First-principles data

formula & space group & system & theory & remark & volume [Å3/atom] & measured \\
\hline
monoclinic TaW2Mo & P2/m & -1% uniaxial deformation along [010] & SevenNet-0 (machine-learned potential) & - & 16.6 & - \\
monoclinic InGaPAs & Pm & biaxial ε∥ = +1.2%, (100) plane & PET-MAD-S 1.6+D3(BJ) (machine-learned potential) & - & 24.0 & - \\
Sr2MgIrO6 & Fm-3m & +2% biaxial strain in the (111) plane & DFT-PBE & - & 12.9 & - \\
L12 ScGa3 & - & - & PET-OMAD-S (machine-learned potential) & - & 16.5 & volume = 17.17 Å³/atom (diffraction) \\
TiO2 & P3221 & +1.6% uniaxial strain along [1-100] & Buckingham (force field) & - & 21.5 & unstrained TiO2 (P42/mnm): volume = 10.40 Å³/atom (diffraction) \\
tetragonal TiTaO4 & P-421m & - & DFT-PBEsol & - & 11.2 & - \\
trigonal Sb4NCl & P3m1 & - & optB88-vdW & - & 26.0 & - \\
orthorhombic In4PAs2Sb & Amm2 & - & DFT (LDA) & - & 28.0 & - \\
rhombohedral BaPbF2I2 & R-3m & - & SevenNet-0 (machine-learned potential) & - & 33.6 & - \\
WGe2 & I4/mmm & - & MACE-MPA-0 (machine-learned potential) & - & 15.5 & - \\
trigonal Ga3AlSb4 & P3m1 & - & PBE+D3 & - & 29.9 & - \\
CdZnTe2 & P3m1 & - & PBE+D3 & - & 31.9 & - \\
Ca3Pb & Pm-3m & -0.8% uniaxial strain along [001] & DFT-PBE & - & 32.6 & - \\
monoclinic Ga6AlAs6Sb & Cm & biaxial ε∥ = +1.6%, (001) plane & PET-OMat-S (machine-learned potential) & - & 25.2 & - \\
cubic La2Sn2O7 (lanthanum stannate) & Fd-3m & - & DFT-PBE & - & 14.6 & - \\
tetragonal NbTaC2 & P4/mmm & - & SevenNet-l3i5 (machine-learned potential) & - & 11.3 & - \\
rhombohedral Pd4Ni3 & R-3m & non-spin-polarized & DFT-PBEsol & - & 12.9 & - \\
R-phase BFO & - & +1% uniaxial deformation along [0001] & DFT-PBEsol & not the ground state; doubtful & 11.6 & unstrained BiFeO3 (R3c): volume = 12.47 Å³/atom (295 K, diffraction) \\
rhombohedral Sb2S3 (antimony(III) sulfide) & R-3m & - & r²SCAN+D3(BJ) & - & 24.1 & Sb2S3 (Pnma): volume = 24.16 Å³/atom (diffraction) \\
orthorhombic CrB4 (chromium tetraboride) & Pnnm & - & WC & - & 7.3 & CrB4 (Immm): volume = 7.48 Å³/atom (293 K, diffraction) \\
monoclinic LuScTaNbO8 & P2 & - & DFT-PBEsol & - & 11.9 & - \\
cubic argentous oxide & Pn-3m & pressure: 2 GPa & MACE-MPA-0 (machine-learned potential) & - & 18.3 & Ag2O (Pn-3m) at ambient pressure: volume = 17.98 Å³/atom (diffraction) \\
cubic BaSrTi2O6 (BST 50/50) & Fm-3m & +0.5% uniaxial deformation along [110] & rigid-ion Morse (force field) & - & 12.5 & - \\
NiCo2S4 & Fd-3m & -0.75% biaxial strain in the (001) plane & CHGNet 0.3.0 (machine-learned potential) & - & 14.5 & - \\
4H-zinc(II) sulfide & P63mc & - & DFT (LDA) & - & 18.7 & volume = 19.81 Å³/atom (4-layer polytype, diffraction) \\
tetragonal Mn6FeNi7 & P4/mmm & biaxial ε∥ = -3%, (001) plane & MEAM (force field) & doubtful: it relaxed to a cell whose proportions differ from the given one's by over 8% & 11.6 & - \\
lonsdaleite (C) & P63/mmc & at 4 GPa & PBEsol+D3 & - & 5.6 & C (P63/mmc) at ambient pressure: volume = 5.56 Å³/atom (diffraction) \\
hexagonal Ta2InC & P63/mmc & - & DFT-PBE & - & 15.8 & - \\
AgFeC2O6 & R-3 & - & PET-OMat-S (machine-learned potential) & not the ground state & 11.3 & - \\
trigonal In4Se3S & P3m1 & - & rev-vdW-DF2 & - & 29.2 & - \\
spinel trisilicon tetranitride & - & biaxial ε∥ = -1.6%, (110) plane & DFT-r2SCAN & - & 8.0 & unstrained Si3N4 (P63/m): volume = 10.39 Å³/atom (200 K, diffraction) \\
rhombohedral Mg3ZnSn2O8 & R-3m & -0.8% uniaxial deformation along [0001] & PET-OMat-S (machine-learned potential) & - & 11.7 & - \\